Simulation summary

Within r2SCAN+rVV10, CuBa2O2Br in R3m, rhombohedral is found to have a V/N of 25.2 A^3/atom. Experimentally, CuBa2O2Br (R-3m) has a volume of 25.94 Å³/atom (diffraction). CaCs2I2Cl2 in I4/mmm, tetragonal was studied in DFT (r2SCAN), where its E_f equals -2.22 eV/atom. BaI2 in Fd-3m, cubic was studied in DFT (r2SCAN), where its V/N equals 62.3 A^3/atom. In the lab, BaI2 (Pnma) shows a volume of 42.18 Å³/atom (diffraction). Tl2AgAuS2 in C2/c was studied in DFT (r2SCAN), where its V/N equals 26.1 A^3/atom. O3-type CrNaO2 was studied in r2SCAN+U, where its computed Eg^dir equals 3.41 eV. Within DFT (r2SCAN), NaMn3V4O12 in Im-3 is found to have a net spin moment of 0.90 μ_B/atom. CrLaSe3 in Pnma, orthorhombic was studied in hybrid DFT (HSE06), where its computed Eg^dir equals 0.42 eV. Within constrained RPA (on r2SCAN's bands without spin), Li2FeSiO4 in Pmn21 (bands: r2scan) is found to have an on-site Coulomb repulsion U in the frontier d bands from constrained RPA of 5.9 eV, an on-site exchange interaction J of the frontier d bands in the constrained random-phase approximation of 0.53 eV and a cRPA U/W ratio of the frontier d bands of 2.60. PbCl2 in Pca21 was studied in hybrid DFT (HSE06), where its computed band gap equals 4.14 eV. Experiment gives PbCl2 (Pnma) a band gap of 4.86 eV (probably a direct gap, at an unstated temperature, from optical spectra, on microcrystals embedded in NaCl). ordered Sr0.5Ca0.5MgAl in Imm2, orthorhombic was studied in DFT (r2SCAN), where its V/N equals 25.6 A^3/atom. Within DD-RSH-CAM with spin-orbit coupling, Tl2HgCl4 in P4/mmm is found to have a computed DD-RSH-CAM Eg(min. direct) − Eg(fundamental) of 0.00 eV. ZnNaPSe4 in I-4, tetragonal was studied in hybrid DFT (HSE06), where its computed band gap equals 2.95 eV. Within PBE0, KMg(CO3)(HCO3)·H2O in P21, monoclinic is found to have a V/N of 11.7 A^3/atom. Os4LaNaP4 in Cmmm, orthorhombic was studied in r2SCAN+rVV10, where its ρ_calc equals 10.18 g/cm^3, its energy above the convex hull of competing phases equals 45 meV per atom, its cohesive energy (E_coh) equals 6.02 eV/atom and its total DOS at the Fermi energy equals 0.35 per eV per atom. Within DFT (r2SCAN), CsFeOHF3 in Pnma, orthorhombic is found to have a max. atomic moment of 3.91 Bohr magnetons, a volume magnetization μ0M of 0.00 T and an energy advantage of parallel spin alignment over the best alternative arrangement of -142 meV per magnetic atom. Within DFT (r2SCAN), TlKO2 in R-3m, rhombohedral is found to have a ρ_calc of 7.24 g/cm^3.